DFT results

Crystal & Space group & Case & Functional & Remark & Result & experiment \\
\hline
Pt3IrSi4 & I4mm & - & MACE-MPA-0 (machine-learned potential) & - & bulk modulus K 196 GPa & - \\
CaCu5-type Ni5Y & - & - & AM05 & - & D(E) averaged from about 0.2 eV below to about 0.2 eV above E_F 1.074 states/eV per atom; spin polarization near the Fermi level -19.14 %; largest local magnetic moment (spin contribution) 0.330 μ_B & - \\
NiCoGeSi & Pm & -1.6% axial strain in the [100] direction & DFT (PBE) & - & distance from Si to its farthest first-shell neighbor 2.737 Å; mean strain normal to the load axis 0.764 % & - \\
PbSnGeSi3N8 & Pm & - & DFT (PBE) & - & shortest Pb–X distance (X in the first shell) 2.078 Å; distance from Pb to its farthest first-shell neighbor 2.217 Å & - \\
SnHf5N8 & R-3m & -3% biaxial strain in the (0001) plane & DFT (PBE) & - & out-of-plane strain ε_⊥ for the (0001) orientation 2.464 % & - \\
AlB2-type WB2 & P6/mmm & - & BLYP & - & lowest optical phonon frequency at Γ (imaginary shown as negative) 122.8 cm-1 & - \\
VGeSi & I4mm & - & DFT (PBEsol) & - & D(E) averaged from about 0.2 eV below to about 0.2 eV above E_F 0.416 states/eV per atom & - \\
ScSe & P-3m1 & (0001) in-plane biaxial strain of +2% & PBE+D3(BJ) & - & volume per atom 22.2 Å³ per atom & unstrained ScSe (Fm-3m): volume = 20.09 Å³/atom (diffraction) \\
HfSiO4 & P2 & -1.5% axial strain in the [010] direction & r2SCAN meta-GGA & - & calculated direct band gap 5.224 eV & - \\
TiZrPb2O6 & P4/mmm & P4/mmm symmetry prior to optimization & LAK & - & calculated band gap E_g 2.15 eV & - \\
1T-MoTe2 & - & - & LDA (VWN) & doubtful: it includes the strain energy of another functional's geometry & E − E(P21/m) 160.1 meV atom⁻¹ & - \\
GaInN2 & R-3m & - & GFN1-xTB (tight binding) & - & lowest optical phonon frequency at Γ (imaginary shown as negative) 104.1 cm-1 & - \\
In3GaN4 & C2/m & +1.6% biaxial strain in the (001) plane & GLLB-SC & - & CBM effective mass 0.09 m₀ & - \\
GaCu2BTe4 & I-4 & - & DFT (PBEsol) & - & heat of formation -0.01 eV per atom & - \\
zinc blende CdTe & - & - & HSE06 hybrid DFT & - & calculated direct band gap 1.294 eV & band gap = 1.5 eV (zinc blende) \\
CoFe & Pm-3m & constrained to the FePd lattice & WC & - & calculated band gap E_g 0.00 eV & unstrained CoFe (phase not stated): band gap = 0 eV (metallic, no gap) \\